DFT results

HSE06+D3 run on Ta₂Ca₂O₇ in C2 finished: atomic volume = 12.6 Å^3/atom; vs experiment: Ta2Ca2O7 (Fd-3m): volume 12.67 Å³/atom (diffraction)